According to r2SCAN meta-GGA, wurtzite InN (space group P63mc) (remark: without LO-TO splitting) has an ω_max(Γ) of 573 1/cm. Experiment gives InN (F-43m) a highest zone-centre phonon of 457 cm⁻¹ (film, Raman scattering).